Compound, Symmetry, Case, observed, Theory, Remark, Result
(0001) 4H-Ge surface, No. 194, H-terminated 20.0 Å slab, -, PW91, -, work function Φ 4.37 eV
(001) TiAl surface, No. 12, 13.0-Å-thick slab, -, EAM (force field), -, surface formation energy 1.19 J m-2
(111) pyrite-type MgTe2 surface, -, 12.3-Å-thick slab, -, LAK, -, electron affinity 4.80 eV
W2S3Se, No. 187, "neutral W vacancy (site 3 of 3), simulation box of 36 atoms", -, LDA, "doubtful: the moment doesn't fit the electron count, so bands are partly filled on this k-mesh", M_tot per cell 0.622 μ_B; largest atomic spin magnetic moment 0.073 μ_B
LuNbO4, I41/amd, -, -, r²SCAN, -, V/N 14.1 Å3/atom
(110) Ta2O5 surface, No. 65, 7.4-Å-thick slab, -, SevenNet-0+D3(BJ) (machine-learned potential), -, surface formation energy 0.76 J m-2
LaOs2Si2, I4/mmm, "(100) surface, 8.4 Å film", -, GGA-PBEsol, -, surface formation energy 2.34 J m-2
(100) NiCu5 surface, No. 12, 6.1-Å-thick slab, -, LDA, doubtful: it includes the strain energy of another functional's geometry, surface formation energy 1.90 J m-2
(0001) TaSi surface, No. 194, 14.8-Å-thick slab, -, r²SCAN, doubtful, electronic DOS in a window of about ±0.2 eV centered on the Fermi energy 0.549 states/eV per atom
2H-LaBr2, -, "Sc at the La position, site fraction 1/8", -, optB88-vdW, doubtful: it includes the strain energy of another functional's geometry, substitutional energy 0.63 eV
NbW3S4Se4, -, sheet, -, SevenNet-l3i5 (machine-learned potential), -, E_form -0.75 eV atom⁻¹
(0001) CoNi2 surface, No. 164, 18.0-Å-thick slab, -, GGA-PBEsol, -, surface formation energy 2.20 J m-2
(100) MgAg3 surface, No. 139, 10.2-Å-thick slab, -, GGA-PBEsol, -, mean NN distance 2.841 angstrom; vertical distance between the film's topmost and bottommost nuclei 8.184 angstrom; shortest interatomic distance d_min 2.825 angstrom
In2Al8P5SbAs4, No. 8, -, -, r²SCAN, -, V/N 23.2 Å3/atom
(110) zinc-blende GaAs surface, No. 216, 8.1-Å-thick slab, "bulk GaAs (cubic, F-43m): band gap 1.42 eV (direct)", PBE0@PBE, -, calculated band gap 2.34 eV
GaAl3N4, No. 8, "Cd at the Ga position (site 1 of 2), site fraction 1/4", "GaAl3N4 (alloy, P63mc): band gap 5.2 eV (film, doped, 295 K, photoluminescence)", r²SCAN, -, calculated largest E_g near the Fermi energy 2.990 eV; calculated energy of the lowest unoccupied state relative to the highest occupied state 0.000 eV
(001) TiCr2Si6 surface, No. 21, 6.3-Å-thick slab, -, MACE-MPA-0 (machine-learned potential), -, surface formation energy 1.91 J m-2
hexagonal CuS, -, -, -, WC, -, electronic DOS in a window of about ±0.4 eV centered on the Fermi energy 0.304 states/eV per atom
orthorhombic tridymite (SiO2), No. 20, "(110) surface plane, 13.2-Å-thick slab", "bulk SiO2 (P42/mnm): optical gap 8.75 eV (single crystal, 290 K, optical absorption threshold)", BLYP, -, calculated smallest valence-to-conduction band gap at the same k-point 1.501 eV
SrSnS2, P21/c, -, -, r²SCAN, -, E_form -1.51 eV atom⁻¹
BaSnF4, P4/nmm, "sheet, 2 layers", -, HSE06@PBE, -, electron affinity 1.97 eV
(110) CsKS surface, No. 216, 13.7-Å-thick slab, -, r²SCAN, -, electron affinity 1.13 eV
(100) Ni3Sb surface, No. 59, 8.4-Å-thick slab, -, revPBE, -, electronic DOS in a window of about ±0.2 eV centered on the Fermi energy 0.928 states/eV per atom
3R-MoTe2, -, "two-dimensional crystal, layer count 1", -, rSCAN, doubtful: it includes the strain energy of another functional's geometry, E_form -0.29 eV atom⁻¹